formula & symmetry & case & method & remark & result & observed \\
\hline
La$_{5}$GaGe$_{2}$ & I4/mcm, no. 140 & - & DFT (r2SCAN) & - & resistivity times mean free path along worst axis 65.3 ×10⁻¹⁶ Ω m² & - \\
moganite-type aluminium orthophosphate & P2/c, no. 13 & temperature: 300 K & DFT (r2SCAN) & - & frequency below which heat is carried in 100 nm grains (50%) 73 cm-1; frequency below which heat is carried in 100 nm grains (90%) 312 cm-1 & - \\
NiAs$_{2}$O & C2/m, no. 12 & - & DFT (r2SCAN) & - & energy above hull 333 meV/atom; cohesive energy 3.69 eV/atom; states at Fermi level 0.24 per eV per atom; unenhanced Sommerfeld coefficient 2.24 mJ/(mol K²); density 5.56 g/cm³ & - \\
MgGaF5 & C2221 & Ga on Mg's site, in the growth that favours it most & r²SCAN with HSE06 band edges & - & formation energy with Fermi level in mid gap -1.06 eV & - \\
AlVTe$_{2}$O$_{8}$ & P2$_{1}$/c, no. 14 & geometry optimized at the r²SCAN+rVV10 level & G0W0@r²SCAN, plus r²SCAN's shift by spin-orbit coupling & - & computed least direct gap 4.48 eV & band gap = 2.9 eV (UV-vis diffuse reflectance) \\
K$_{2}$NaNp$_{2}$O$_{7}$ & Cmc2$_{1}$, no. 36 & - & DFT (r2SCAN) & - & cohesive energy 5.38 eV/atom; density 5.76 g/cm³ & - \\
Mg4Au2Zn & R-3m & 197Au Mössbauer spectrum & DFT (r2SCAN) & - & quadrupole splitting (Au) -0.06 mm/s; field gradient Vzz (Au) -0.54 ×10²¹ V/m²; field gradient's asymmetry (Au) 0.00 & - \\
Sr$_{4}$OF$_{6}$ & P4$_{2}$/nmc, no. 137 & holes in the valence band & r²SCAN + spin-orbit coupling & The holes are so heavy that they may hop rather than move in bands, which the calculation assumes & highest power factor over relaxation time (300 K) 2.5 ×10¹⁰ W/(m K² s); highest power factor over relaxation time (600 K) 1.6 ×10¹⁰ W/(m K² s); highest power factor over relaxation time (900 K) 1.1 ×10¹⁰ W/(m K² s) & - \\
Pb2ZrTiO6 & R3m & - & GW (G0W0@r²SCAN) & - & quasiparticle weight at valence top 0.76; quasiparticle weight at conduction bottom 0.75; computed band gap with spin-orbit coupling 4.12 eV; computed least direct gap with spin-orbit coupling 4.12 eV & - \\
Bi$_{2}$Ge$_{2}$Se$_{5}$ & P$\bar{3}$m1, no. 164 & n-type conduction & HSE06 + spin-orbit coupling & - & Seebeck coefficient at 900 K (doping 1e+18 per cm³) 44 μV/K & - \\
Na$_{3}$MnV$_{3}$S$_{8}$ & R$\bar{3}$m, no. 166 & - & DFT (r2SCAN) & - & mean Bader charge (Na) 0.86 e; mean Bader charge (Mn) 1.36 e; mean Bader charge (V) 1.57 e; mean Bader charge (S) -1.08 e & - \\
SrYO(BO$_{3}$) & Pnma, no. 62 & n-type conduction & r²SCAN + spin-orbit coupling & - & highest power factor over relaxation time (600 K) 11 ×10¹⁰ W/(m K² s) & - \\
ScFeRu2C & P4/mmm & - & r²SCAN + spin-orbit coupling & - & magnetic anisotropy constant 0.38 MJ/m³; magnetic anisotropy energy 0.15 meV per magnetic atom & - \\
SrRh$_{2}$O$_{4}$ & I4$_{1}$, no. 80 & - & DFT (r2SCAN) & - & resistivity times mean free path along worst axis 157 ×10⁻¹⁶ Ω m²; spin polarisation of current -99 % & - \\
Ba$_{2}$P$_{7}$Br & P2$_{1}$/m, no. 11 & - & r²SCAN+rVV10 and r²SCAN & - & electron polaron mass 0.99 m_e & - \\
Ti$_{2}$CCl$_{2}$ contact to ML BiOI & - & - & r²SCAN+rVV10 with HSE06 band edges & this method failed a lab check: a barrier's change between two contacts, against spectra & electron barrier -0.133 eV & - \\
Ba8IrPtAu2 & P2/m & 193Ir Mössbauer spectrum & DFT (r2SCAN) & - & quadrupole splitting (Ir) -0.91 mm/s; field gradient Vzz (Ir) -5.87 ×10²¹ V/m²; field gradient's asymmetry (Ir) 0.05 & - \\
Ba$_{3}$Gd$_{2}$IrO$_{9}$ & P$\bar{3}$m1, no. 164 & - & DFT (r2SCAN) & - & field gradient Vzz (Ir) 1.52 ×10²¹ V/m²; field gradient's asymmetry (Ir) 0.00 & - \\
Ni2Pd6Pt & C2/m & - & r²SCAN + spin-orbit coupling & - & orbital moments (spins along [−0.85 0 1], Ni) 0.067 μB; orbital moments (spins along [−0.85 0 1], Pt) 0.116 μB & - \\
Cu$_{2}$HgSiTeS$_{3}$ & Cm, no. 8 & $\mathrm{F_{Te}}$ & hybrid DFT (HSE06) & - & transition level above valence band (+1/-1) 0.84 eV; transition level below conduction band (+1/-1) 0.37 eV & - \\
Y$_{2}$O$_{2}$(CN$_{2}$) (yttrium oxide carbodiimide) & P6$_{3}$/mmc, no. 194 & n-type conduction & HSE06 + spin-orbit coupling & - & highest power factor over relaxation time (with a coefficient of at least 100 microvolt per K, 600 K) 11 ×10¹⁰ W/(m K² s) & - \\
Cu$_{7}$Ag & C2/m, no. 12 & - & DFT (r2SCAN) & - & lowest plasmon 9.53 eV & - \\
C$_{4}$H$_{18}$Cl$_{3}$GdN$_{6}$O$_{8}$ & C2/c, no. 15 & - & r²SCAN + spin-orbit coupling & - & orbital moments (spins along [1 0 0.24], Gd) 0.014 μB; orbital moments (spins along b, Gd) 0.013 μB & - \\
CaIrPdSn$_{2}$ & P4/nmm, no. 129 & 193Ir Mössbauer resonance & DFT (r2SCAN) & - & quadrupole splitting (Ir) -0.29 mm/s; field gradient Vzz (Ir) -1.89 ×10²¹ V/m²; field gradient's asymmetry (Ir) 0.00 & - \\